| Formula | Space group | Case | Theory | Remark | Result | measured |
|---|---|---|---|---|---|---|
| trigonal MnO$_{6}$SnSr$_{2}$ | P-3m1 | - | rVV10+U | not the ground state | electron band mass 1.37 m₀ | - |
| zirconium disulfide | - | two-dimensional (2D) nanosheet, +1.5% uniaxial strain along a shortest lattice vector, other dimensions held | r²SCAN | - | strain energy per atom 2.102 meV atom⁻¹; uniaxial membrane stress (negative in compression) 1.183 N/m | - |
| trigonal Al$_{3}$As$_{2}$Sb | P3m1 | on the lattice of Ga3As2Sb | GGA-PBEsol | - | lowest q = 0 optical phonon frequency ν$_{opt}$ (minus sign if imaginary) 49.65 cm^-1 | - |
| monoclinic CHfN$_{6}$Zr$_{6}$ | Cm | - | DFT-LDA | - | shortest Hf–neighbor distance in the first coordination shell 2.228 Å; longest Hf–X distance (X = first-shell neighbor) 2.267 Å | - |
| monoclinic S$_{5}$Se$_{3}$Sn$_{4}$ | Cm | -3% biaxial strain in the (100) plane | HSE06@PBE | - | calculated minimum direct band gap 0.776 eV | unstrained SnS1.25Se0.75 (alloy, P-3m1): optical gap 1.71 eV (300 K, piezoreflectance) |
| zinc-blende ZnS | F-43m | - | HSE06@PBE | - | calculated bandgap 3.2 eV | band gap 3.6 eV (sphalerite) |
| L12 LaPd3 | Pm-3m | -3% biaxial strain in the (001) plane | r²SCAN | without LO-TO splitting | maximum zone-center phonon frequency (no LO-TO splitting) 168 cm^-1 | - |
| La2F3Br3 | P-6 | - | PET-MAD-S 1.6 (machine-learned potential) | - | formation energy from the elements -3.4 eV/atom | - |